Calculated properties

With MACE-MPA-0 (machine-learned potential), we obtain for rhombohedral Pd₃Te₈ [R-3] (at 8 GPa) an average volume per atom of 23.3 Å3/atom.
With r2SCAN+D3(BJ), we obtain for orthorhombic C₂N₂S₃ [Pnma] an a of 9.964 angstrom, a b-axis length of 12.71 angstrom, a lattice parameter c of 4.158 angstrom, a density of 1.869 g/cc and a mean distance to the closest neighbouring atom of 1.440 angstrom. When it is measured, a = 10.14, b = 12.82, c = 4.35 Å (diffraction, on the paper's own axes).
With PBEsol, we obtain for monoclinic NiIr₂Se₄ [C2/m] (under uniaxial strain of -2.4% in the [001] direction, other dimensions fixed) a DOS near EF (about ±0.2 eV) of 0.664 states/eV per atom, an E(ε) − E(0) of 4.964 meV atom⁻¹ and a uniaxial stress (tension positive) of -3.910 GPa.
Calculations on tetragonal In₄GaAs₅ [I-4] (in the In₄GaP₅ lattice) with HISS yield a calculated band-gap energy of 1.67 eV. Experiment gives In0.8Ga0.2As (alloy, zinc blende, F-43m) a band gap of 0.56 eV (film, 77 K, photoluminescence).
Calculations on Ba2OsP2 [I4/mmm] (at 4 GPa) with PBEsol (remark: doubtful: the average over energy may be far from the value at the Fermi level itself, and can even change the other way) yield a DOS near EF (about ±0.2 eV) of 0.471 states/eV per atom and a spin polarization near the Fermi level of -29.10 %.
Calculations on orthorhombic Cu₂Bi₂ZrO₄SeS [Cmcm] with r²SCAN yield a ΔEf of -1.54 eV atom⁻¹.
Calculations on La2Mn2O5 [Pbam] with PBEsol yield a ΔEf of -2.57 eV atom⁻¹.
Calculations on trigonal AlAsSiS [P3m1] (under biaxial strain of +1% in the (0001) plane) with r2SCAN+D3(BJ) yield a strong optical absorption onset E_onset at 10 μm⁻¹ of 2.800 eV, an optical reflectance for 589 nm light of 27.17 %, a n(589 nm) of 3.177, a k at 589 nm of 0.006, a n(193 nm) of 2.561 and a k at 193 nm of 2.128.
Calculations on orthorhombic Zr₃Ni₃Al₂Ga [Amm2] (in the Zr₃Pt₃Al₂Ga lattice) with PBEsol yield a mean distance to the closest neighbouring atom of 2.652 angstrom and a mean distance d_avg of the 9 nearest atoms from the Ni site of 2.729 angstrom.
Calculations on tetragonal CaCoFeGe₂ [I-4m2] with PET-OMat-S (machine-learned potential) yield a frequency of the lowest Γ-point optical mode (negative values denote imaginary frequencies) of 135.2 cm-1.
With r²SCAN, we obtain for tetragonal Ti₄MoPt₃ [P4/mmm] a density of 11.53 g/cc, a mean distance to the closest neighbouring atom of 2.711 angstrom, an a of 3.265 angstrom, a lattice parameter c of 11.79 angstrom and a mean distance d_avg of the 14 nearest atoms from the Pt site of 2.918 angstrom.
With PBEsol, we obtain for orthorhombic ScBiO₄ [Cmmm] (under biaxial strain of +1% in the (010) plane) an average volume per atom of 13.1 Å3/atom.
Calculations on TiIr2Ga [I4/mmm] (-3% uniaxial strain along [001], other dimensions held) with HSE12s yield a calculated band-gap energy of 0.00 eV.
With PBEsol, we obtain for hexagonal MnGa₂Al₆ [P-62m] (P-62m-ordered, unlike-pair fraction 67%) (remark: not the ground state; doubtful) an average volume per atom of 15.1 Å3/atom.
With PBEsol, we obtain for rhombohedral Pb₄Sn₃Se₂Te₅ [R3m] a calculated band-gap energy of 0.16 eV.
Calculations on monoclinic KAuTeSe₂ [C2/c] with OFR2 yield a calculated band-gap energy of 0.90 eV.